ZrNi4Zn (F-43m): theory against experiment

Lattice constant a
- calculated, r2SCAN: 6.711 Å
- calculated, PBEsol: 6.683 Å
- experiment: 6.792 Å (powder, X-ray diffraction)